DFT results

Calculations on As_{Te} in a sheet of Sb2Se2Te (14.3% As) with PBE+D3 (remark: doubtful: the moment doesn't fit the electron count, so bands are partly filled on this k-mesh) yield a net spin moment of the cell of 0.855 μB and a largest spin moment on one atom of 0.087 μB.
Calculations on K2Sn2AsSb (space group P3m1) with PBE (remark: doubtful: the gap is so narrow that the bands may be inverted) yield a hole mass (harmonic mean over directions) of 0.355 m_e.
Calculations on a sheet of BiSbSe3 (space group R3m) (3 layers) with HSE06 yield a calculated smallest direct gap of 0.548 eV.
With SevenNet-l3i5 (machine-learned potential), we obtain for hexagonal K2RbTi3P3Br6 (space group #189) a volume of 29.8 Å³ per atom.
With LDA, we obtain for a sheet of VSnS4 (space group C2/m) (2 layers) a density of states within about 0.2 eV of the Fermi level of 0.447 states/eV per atom, a spin polarisation near the Fermi level of 46.32 % and a largest spin moment on one atom of 0.603 μB.
With r²SCAN, we obtain for the (100) surface of monoclinic GaAlO3 (6.0 Å film) a calculated band gap of 4.02 eV. Experiment gives GaAlO3 (alloy, R-3c) a band gap of 6.45 eV (film, XPS energy-loss onset).
Calculations on neutral V_{Pb} in CsCl-type LiPb (32-atom cell, Pb-rich) with PBE+D3(BJ) (remark: doubtful: it includes the strain energy of another functional's geometry) yield a formation energy of 1.12 eV.
Calculations on spinel HgAl2S4 with PBE yield a lattice constant a of 10.40 Å. In the lab, HgAl2S4 (Fd-3m) shows a = 10.28 Å (spinel, metastable high-pressure phase).
Calculations on a sheet of Hf2ZrSSe5 (space group Cm) (1 layer) with r2SCAN+D3(BJ) yield a cleavage energy of 0.33 J/m².
With PBE, we obtain for F_{O} in cubic CaPd3O4 (space group #223) (1 in 16) (remark: doubtful: it includes the strain energy of another functional's geometry) a substitution energy of -0.15 eV.
Calculations on the (110) surface of orthorhombic ordered Hf0.5Ti0.5O2 (space group #26) (10.7 Å film) with HSE03 yield a calculated smallest direct gap of 4.431 eV.
With PBEsol, we obtain for SbSe3 (space group P4/mmm) a formation energy of 0.10 eV per atom.